PET-OMAD-S (machine-learned potential) predicts that CaZrCd4Sb4 in P2/m, No. 10 (remark: doubtful: it relaxed to a cell whose proportions differ from the given one's by over 8%; without LO-TO splitting) has a highest Γ-point phonon frequency of 176 cm⁻¹.
PET-OMat-S (machine-learned potential) gives B2 AuMg in Pm-3m, No. 221 (ε_[001] = +1.2%, uniaxial) (remark: without LO-TO splitting) a highest Γ-point phonon frequency of 188 cm⁻¹.
PBE gives SiGe in Pmma, No. 51 (remark: without LO-TO splitting) a highest Γ-point phonon frequency of 467 cm⁻¹. In experiments on Si0.5Ge0.5 (diamond-type random alloy, Fd-3m), the highest zone-centre phonon is 490 cm⁻¹ (film, 300 K, Raman scattering).
PET-OMAD-S+D3(BJ) (machine-learned potential) gives K2Al2SSe3 in P3m1, No. 156 (remark: without LO-TO splitting) a highest Γ-point phonon frequency of 638 cm⁻¹.